Calculated properties

Q: What does PBEsol give for InYbAl2O6 in P-3m1 (at 10 GPa)?
A: The volume per atom is 10.6 A^3/atom.

Task: estimate the PBE result for the hafnium niobium carbide Hf$_3$Nb$_2$C$_5$ in I4/mmm, No. 139.
Answer: volume per atom 12.0 A^3/atom

Task: estimate the CHGNet 0.3.0+D3(BJ) (machine-learned potential) result for the silver copper oxide Ag$_3$Cu$_5$O$_4$ in Cm, No. 8 (-1.5% biaxial strain in the (001) plane).
Answer: volume per atom 14.1 A^3/atom

Q: What does LDA give for titanium orthosilicate (TiSiO$_4$) in P$\bar{6}$m2, No. 187 (-0.5% uniaxial strain along [11-20])?
A: The volume per atom is 20.2 A^3/atom.

Q: What does r2SCAN give for Ti3Pt3GeSi2 in P-62m (+1% biaxial strain in the (0001) plane)?
A: The volume per atom is 15.3 A^3/atom.

Task: estimate the PBE result for AgNiAsBr in R3m, No. 160 (at 6 GPa).
Answer: volume per atom 18.6 A^3/atom

Q: What does GFN1-xTB (tight binding) give for AgCuCl2 in P3m1 (-1.2% biaxial strain in the (0001) plane)?
A: The volume per atom is 23.4 A^3/atom.

Task: estimate the PBEsol result for SbGaNAs in P3m1.
Answer: volume per atom 19.4 A^3/atom

Task: estimate the GFN1-xTB (tight binding) result for ordered Ge$_{0.1}$Si$_{0.9}$ in Cm, No. 8 (+2% uniaxial strain along [010]).
Answer: volume per atom 22.4 A^3/atom

Task: estimate the PBE result for Co2NiIn3 in P-3m1.
Answer: volume per atom 15.5 A^3/atom

Q: What does PBEsol+D3(BJ) give for α-cristobalite-like carbon dioxide?
A: The volume per atom is 7.4 A^3/atom.
In experiments on CO2 (Pa-3), the volume is 14.82 Å³/atom (150 K, diffraction).

Q: What does PET-OMat-S (machine-learned potential) give for ordered Sn$_{0.5}$Si$_{0.5}$O$_2$ in Cmmm, No. 65 (-0.75% biaxial strain in the (001) plane)?
A: The volume per atom is 10.1 A^3/atom.